- C [Fd-3m, no. 227], Sn_C–Sn_C complex: r²SCAN (remark: Sn_C–Sn_C(+2) may not be converged; Sn_C–Sn_C(+1) may not be converged) (+2/+1) double donor level above the valence band 0.67 eV
- Cs2V5O13 [I4mm, no. 107], (110) slab, terminated by O over O, a half-occupied layer of Cs, V and 2 O: r2SCAN+U local magnetic moment of the topmost V atoms 0.00 Bohr magnetons
- zircon-type HfSiO4, F_O–Y_Hf complex: r²SCAN (remark: the host may rearrange around F_O–Y_Hf(-2)) metastable (−1/−2) double acceptor level above the valence band 4.27 eV
- BaTaF7 [Pa-3, no. 205], Mo_Ta defect: r2SCAN with HSE06 band edges (remark: Its formation energy is below zero at every Fermi level, so either the crystal takes up this defect in bulk, or a competing phase that would limit it isn't listed) (+1/0) donor level above the valence band 4.08 eV, (+1/0) donor level below the conduction band 3.98 eV, (0/−1) acceptor level above the valence band 5.34 eV, (0/−1) acceptor level below the conduction band 2.72 eV
- AgCuGa2Se4 [I-4, no. 82], Va_Cu defect: r2SCAN with HSE06 band edges (0/−1) acceptor level above the valence band 0.05 eV, (0/−1) acceptor level below the conduction band 1.26 eV
- AgZnVO4 [I-4, no. 82], vanadium-on-zinc antisite defect: HSE (remark: further charges may be stable) (+3/+2) triple donor level above the valence band 0.23 eV, (+3/+2) triple donor level below the conduction band 3.54 eV, (+2/+1) double donor level above the valence band 1.22 eV, (+2/+1) double donor level below the conduction band 2.54 eV, (+1/0) donor level above the valence band 3.01 eV, (+1/0) donor level below the conduction band 0.75 eV
- Gd3NbO7 [Cmcm, no. 63], (011) slab, terminated by O over 2 O, from the bulk band edges: r²SCAN valence band maximum below the vacuum level 6.25 eV
- delafossite AgFeO2 [R-3m, no. 166]: r2SCAN+U V/N 12.5 Å^3/atom [expt.: volume 12.39 Å³/atom (diffraction)]
- LaPdSbO6 [P312], Pd vacancy, in equilibrium with the phases into which the crystal would decompose: r2SCAN with HSE06 band edges (remark: further charges may be stable) defect formation energy at mid-gap 5.71 eV
- ZrSiO4, titanium hopping between interstitial positions, zircon-type, charge state +2, unpaired electrons: 2: HSE (remark: this method missed its lab check) [0 0 1] migration barrier 0.32 eV
- Li2Ca [Fd-3m, no. 227], (100) slab, terminated by a half-occupied layer of Li over Ca: r²SCAN directionally averaged tensile surface stress 0.2 N/m
- La4Os6O19 [I23, no. 197], (100) slab, terminated by 2 O over O: r²SCAN change in distance of the outermost O atoms from the slab midplane on relaxation -0.05 Å
- Rb2PdC2 [P-3m1, no. 164], (21-30) slab, terminated by Rb over PdC2, from the bulk band edges: HSE EA 1.06 eV
- Hf2Ge0.75Ni0.25 [I4/mcm, no. 140], randomly substituted solid solution: r²SCAN V/N 18.9 Å^3/atom
- Ge3SeS2 [P21/m], V on Ge's site, site 2e at 0.26 0.25 0.49: r2SCAN+rVV10 with HSE06 band edges (remark: further charges may be stable) (0/−2) transition level above the valence band 0.62 eV, (0/−2) transition level below the conduction band 0.27 eV
- RbTmO2 [R-3m, no. 166], Va_O defect: DD-RSH-CAM (remark: further charges may be stable; 4f levels left out) (+2/+1) double donor level above the valence band 3.71 eV, (+2/+1) double donor level below the conduction band 3.10 eV, (+1/0) donor level above the valence band 5.34 eV, (+1/0) donor level below the conduction band 1.46 eV